Computed values

Compound, Symmetry, System, Theory, Remark, Result, experiment
Ta2GaC MAX phase, -, -1.2% [1-100] uniaxial strain, MACE-MPA-0 (machine-learned potential), -, "energy relative to the unstrained cell 1.738 meV/atom; uniaxial stress, positive in tension -3.210 GPa", -
Ti2GaC, R3m, -, DFT (PBEsol), -, elastic constant C13 66.75 GPa; elastic constant C33 284.1 GPa; elastic constant C44 100.1 GPa; Poisson's ratio (Hill average) 0.200; longitudinal speed of sound in a polycrystal 7.340 km/s; transverse speed of sound in a polycrystal 4.493 km/s, -
Sn2Bi2Te4S, Cm, -, DFT (PBEsol), -, highest zone-centre vibration of the computed cell 204.1 cm⁻¹, -
PtAl, P4/nmm, -, DFT (r2SCAN), -, "resistivity times mean free path, ρλ (in the basal plane) 9.362 10⁻¹⁶ Ω m²; resistivity times mean free path, ρλ (along c) 10.86 10⁻¹⁶ Ω m²; energy relative to the P213 structure 98.41 meV/atom", -
Li3NbO4, I4/mmm, at 3 GPa, DFT (PBEsol), -, volume 8.6 Å³/atom, "Li3NbO4 (C2/m) at ambient pressure: volume 9.39 Å³/atom (20 K, diffraction)"
Ca2PtGaN, P4/mmm, -, hybrid DFT (HSE06), -, density of states within about 0.2 eV of the Fermi level 0.488 states/eV per atom; shear modulus (Hill average) 34.07 GPa; Young's modulus (Hill average) 88.83 GPa; elastic constant C11 123.6 GPa; elastic constant C12 10.67 GPa; elastic constant C13 77.99 GPa, -
InGaPSb, P21/m, using the InAlPSb cell parameters, DFT (PBEsol), without LO-TO splitting, highest zone-center phonon frequency 306 cm-1, -
PtPd2In3, P4/mmm, -, rVV10, -, formation energy -0.41 eV/atom, -
NaLiZnO2, P3m1, -, SCAN+rVV10, -, volume 10.5 Å³/atom, -
ZnNS3, C2/m, -, r2SCAN+rVV10+SOC, -, calculated band gap 0.00 eV, -
Rb2HOCl, P21/m, -, hybrid DFT (HSE06), -, calculated smallest direct gap 5.261 eV, -
HfZr3Ru4Sb4, P-43m, -, DFT (PBEsol), -, bulk modulus 152 GPa, -
Cs2OsO2F4, C2/m, "+2.4% [001] uniaxial strain, lateral dimensions fixed", DFT (PBEsol), -, lowest optical phonon at the zone centre (negative if imaginary) 46.68 cm⁻¹, -
Th2N2Se, P-3m1, +2% uniaxial strain along [1-100], hybrid DFT (HSE06), -, calculated band gap 2.39 eV, -
Sr2CaSnTe3Se, Pm, -, HISS, -, calculated band gap 2.51 eV, -
LiRbS, P42/mmc, -, hybrid DFT (HSE06), -, density 2.272 g/cm³; mean distance to the nearest neighbour 3.091 Å; lattice constant a 5.072 Å; lattice constant c 7.071 Å; mean distance from the Li site to its 4 nearest neighbours 3.091 Å, -
MgCd2SeTe2, Cm, at 8 GPa, DFT (r2SCAN), without LO-TO splitting, highest zone-center phonon frequency 351 cm-1, -
CaSiSeO6, P312, -, hybrid DFT (HSE06), -, calculated band gap 5.39 eV, -
Ca2HgO2Cl2, C2/m, -, MACE-MPA-0+D3(BJ) (machine-learned potential), -, bulk modulus 49 GPa, -
Ni5Ge, Cmmm, using the Ni5Si cell parameters, DFT (r2SCAN), -, calculated band gap 0.00 eV, -
Lu6SeS12, R-3, -, MS1, doubtful: it includes the strain energy of another functional's geometry, formation energy -1.53 eV/atom, -
MgCd3S2Se2, R3m, -, hybrid DFT (HSE06), -, lowest optical phonon at the zone centre (negative if imaginary) 48.69 cm⁻¹, -
antiperovskite PdCu3N, -, -, SevenNet-l3i5 (machine-learned potential), -, formation energy 0.09 eV/atom, -
TaNb2Au6, R-3m, at 6 GPa, DFT (r2SCAN), -, change in volume -2.741 %, -
Hf2CuGa, Amm2, -, DFT (PBEsol), -, volume 17.3 Å³/atom, -
Y2MoWO8, C2, -, DFT (PBEsol), -, density of states within about 0.4 eV of the Fermi level 0.357 states/eV per atom; highest zone-centre vibration of the computed cell 795.5 cm⁻¹, -
scheelite-type ScVO4, I41/a, -1.5% biaxial strain in the (001) plane, DFT (PBEsol), -, "energy relative to the unstrained cell 5.153 meV/atom; mean in-plane stress, positive in tension -5.469 GPa", -
SrRhGa, P4/nmm, -, DFT (LDA), -, density of states within about 0.2 eV of the Fermi level 0.303 states/eV per atom, -
NiAl3, Pmmm, -, DFT (PBEsol), -, "density of states within about 0.2 eV of the Fermi level 0.409 states/eV per atom; Drude plasma energy (mean over directions) 7.761 eV; resistivity times mean free path, ρλ (mean over directions) 7.698 10⁻¹⁶ Ω m²", -
KHg2GaTe4, I-42m, -, DFT (PBEsol), without LO-TO splitting, highest zone-center phonon frequency 214 cm-1, -
CrB-type YCo, Cmcm, -, hybrid DFT (HSE06), -, density of states within about 0.4 eV of the Fermi level 0.525 states/eV per atom; spin polarisation near the Fermi level -15.37 %; highest zone-centre vibration of the computed cell 346.5 cm⁻¹; largest spin moment on one atom 1.701 μB, -
AgGaSe2O8, C2/m, "-3% biaxial strain parallel to (001), zero out-of-plane strain", DFT (PBEsol), doubtful, mean electronic relative permittivity 3.849; long-wavelength refractive index (mean over directions) 1.962, -